Computed values

Crystal  Space group  Case  Method  Computed widest gap near the Fermi level [eV]  Computed gap between filled and empty levels [eV]  experiment
Ga2AlP3 (gallium aluminum phosphide)  P3m1  neutral Al vacancy (site 1 of 2), 36-atom cell  GGA-PBEsol  0.881  0.000  -
hexagonal H2CdO2  -  under +1% of biaxial strain in the (0001) plane (on the ordered crystal's own axes)  HSE06@PBE  3.172  3.172  H2CdO2 (P-3m1): band gap 4.45 eV (nanostructure, 40 nm, optical absorption)